K1 Nb1 O6 Sb2 (P4mm, no. 99)
functional: SevenNet-0+D3(BJ) (machine-learned potential)
volume per atom: 16.3 Å3/atom

ordered Si₀.₅Ge₀.₅ (P6₃/mmc, no. 194)
functional: LDA
formation energy: 0.35 eV/atom

Nb1 Te2, free-standing 2D crystal, +1.2% in-plane biaxial strain
functional: PBE
E_vac − E_F: 5.08 eV

Ta2SiGe3 (Amm2)
functional: RPBE
DOS near E_F (about ±0.2 eV): 0.292 states/eV per atom

white tin (Sn), uniaxial [110] strain of -2.4%
functional: PET-OMAD-S (machine-learned potential)
lowest Γ-point phonon frequency excluding acoustic modes (imaginary reported as negative): 40.90 cm-1

ordered Mo₀.₅W₀.₅Se₂ (P3̄m1, no. 164)
functional: GFN1-xTB (tight binding)
remark: doubtful: it relaxed to a cell whose proportions differ from the given one's by over 8%
volume per atom: 19.3 Å3/atom

Al2 Ga1 P3 (Imm2, no. 44)
functional: PBEsol
remark: without LO-TO splitting
highest-frequency Γ mode without LO–TO splitting: 440 cm-1

Bi8 Fe1 Pt7 Ru8 (Fm3̄m, no. 225)
functional: PBE
volume per atom: 19.5 Å3/atom

hexagonal close-packed Nb
functional: PET-OMat-S (machine-learned potential)
volume per atom: 18.9 Å3/atom
measured: Nb (Im-3m): volume 17.98 Å³/atom (diffraction)

α-Si3N4 (P31c), +2.4% biaxial strain in the (0001) plane
functional: GFN1-xTB (tight binding)
strain energy: 14.05 meV per atom
mean in-plane stress σ_∥ (positive = tensile): 8.151 GPa

w-BN (P6₃mc, no. 186)
functional: HSE06
calculated electronic band gap: 6.54 eV
measured: BN (hexagonal, P63/mmc): band gap 6.4 eV (approximate)

ordered Ta₀.₂₅Nb₀.₇₅N (Pmm2, no. 25)
functional: PBE
volumetric mass density: 9.783 g/cm^3
average nearest-neighbor distance ⟨d_NN⟩: 2.225 Å
unit-cell parameter a: 2.911 Å
lattice constant b: 2.912 Å
unit-cell edge length c: 10.32 Å
mean bond length between the N site and its 6 nearest neighbours: 2.239 Å

MgGePb2N4 (C2)
functional: PBEsol
volume per atom: 15.2 Å3/atom

antiperovskite Ti₃InN, +2.25% strain along the [110] axis, no transverse cell relaxation
functional: PBEsol
remark: without LO-TO splitting
highest-frequency Γ mode without LO–TO splitting: 583 cm-1

C4 Hf1 Nb2 Ta1 (C2/m, no. 12), (001)-plane biaxial strain: -1%
functional: MACE-MPA-0 (machine-learned potential)
strain energy: 5.046 meV per atom
mean in-plane stress σ_∥ (positive = tensile): -7.073 GPa

Mo1 Se4 Sn1 (P3̄m1, no. 164)
functional: PBE+D3(BJ)
DOS near E_F (about ±0.4 eV): 0.279 states/eV per atom